Computed values

Task: estimate the DFT (r2SCAN) result for CoRh₄ (space group R3̄m).
Answer: calculated E_gap 0.0 eV

Task: estimate the DFT (r2SCAN) result for NbSiO₄ (space group Pmmn).
Answer: calculated E_gap 1.0 eV

Task: estimate the hybrid DFT (HSE06) result for KLuZnSe3 (space group Cmcm).
Answer: calculated E_gap 3.1 eV

As measured, SnTe (rock salt) has a band gap of 0.18 eV (300 K, direct).
Task: estimate the evGW0 result for SnTe (space group Pnma).
Answer: calculated E_gap 0.6 eV

Q: What does DFT (r2SCAN) give for BiAl₇Ta₁₆O₄₈ (space group Fmmm) (NM calculation)?
A: The calculated E_gap is 0.4 eV.

Task: estimate the hybrid DFT (HSE06) result for LaGeSbO₆ (space group P312).
Answer: calculated E_gap 5.5 eV

Task: estimate the GW (G0W0 from r2SCAN) result for PbZn₁₅Ge₁₆O₄₈ (space group R3) (start: r²SCAN).
Answer: calculated E_gap 3.1 eV

When SrSnO3 (Pnma) is measured, the band gap is 4.16 eV.
Task: estimate the DD-r2SCANH with spin-orbit coupling result for cubic SrSnO₃.
Answer: calculated E_gap 4.6 eV

Task: estimate the hybrid DFT (HSE06) result for RbTbO₂ (space group R3̄m) (remark: 4f levels left out).
Answer: calculated E_gap 5.0 eV

Task: estimate the DFT-PBEsol result for Ti₂Rh₅Al (space group Pbam).
Answer: calculated E_gap 0.0 eV

Task: estimate the DFT (r2SCAN) result for Ho₃ScO₆ (space group R3̄) (remark: 4f levels left out).
Answer: calculated E_gap 5.1 eV

Q: What does DFT (r2SCAN) give for Pd4Pt4Ag (space group I4/mmm)?
A: The calculated E_gap is 0.0 eV.

Task: estimate the hybrid DFT (HSE06) result for Mg₃WN₄ (space group Pmn2₁).
Answer: calculated E_gap 4.8 eV

As measured, Cu2CdSiS4 (orthorhombic, Pmn21) has a band gap of 2.45 eV.
Task: estimate the hybrid DFT (HSE06) result for Cu₂CdSiS₄ (space group I4̄2m).
Answer: calculated E_gap 2.3 eV

Q: What does DFT (r2SCAN) give for Mn₅Al (space group Cmmm)?
A: The calculated E_gap is 0.0 eV.

Task: estimate the hybrid DFT (HSE06) result for Zn3TeSe2 (space group Imm2).
Answer: calculated E_gap 2.1 eV

Task: estimate the hybrid DFT (HSE06) result for Cu₂SiTe₃ (space group Cc).
Answer: calculated E_gap 1.0 eV

In experiments on MgSiO3 (enstatite, Pbca), the band gap is 8.8 eV (300 K, normal-incidence specular reflectance).
Q: What does hybrid DFT (HSE06) give for MgSiO₃ post-perovskite?
A: The calculated E_gap is 7.1 eV.

Task: estimate the hybrid DFT (HSE06) result for Be₂PN₃ (space group Cmc2₁).
Answer: calculated E_gap 6.3 eV

Q: What does r2SCAN+D4 give for anti-CdI2-type Ti₂O?
A: The calculated E_gap is 0.0 eV.

As measured, ZnGeN2 (Pna21) has a band gap of 3.2 eV (powder, diffuse reflectance at room temperature).
Task: estimate the an optimally tuned hybrid with spin-orbit coupling result for orthorhombic ZnGeN₂ (space group Pna2₁).
Answer: calculated E_gap 3.6 eV

Q: What does G0W0 with spin-orbit coupling give for Tl3VSe2S2 (space group Fmm2)?
A: The calculated E_gap is 2.2 eV.

Q: What does DFT (r2SCAN) give for GaAl₂P₃ (space group Pmn2₁)?
A: The calculated E_gap is 1.8 eV.

Q: What does hybrid DFT (HSE06) give for CuIn2PSe2 (space group I-4m2)?
A: The calculated E_gap is 0.8 eV.

Q: What does hybrid DFT (HSE06) give for CaGa₂I₆ (space group R3̄)?
A: The calculated E_gap is 3.1 eV.

Q: What does DD-RSH-CAM with spin-orbit coupling give for SrAu2O4 (space group I41/a)?
A: The calculated E_gap is 4.1 eV.

Q: What does hybrid DFT (HSE06) give for Ho₂Se₃ (space group Fddd) (remark: 4f levels left out)?
A: The calculated E_gap is 2.0 eV.

Task: estimate the DFT (r2SCAN) result for TiMo₂B₂ (space group P4/mbm).
Answer: calculated E_gap 0.0 eV

Task: estimate the hybrid DFT (HSE06) result for GdBiSe3 (space group R3m).
Answer: calculated E_gap 1.6 eV

Task: estimate the an optimally tuned hybrid with spin-orbit coupling result for Cu2ZrSe3 (space group C2/m).
Answer: calculated E_gap 1.2 eV

Task: estimate the DFT (r2SCAN) result for Cu₁₉Sn₁₆ (space group P1).
Answer: calculated E_gap 0.0 eV

Task: estimate the r2SCAN+rVV10 result for Lu₃SbO₇ (space group Cmcm).
Answer: calculated E_gap 3.5 eV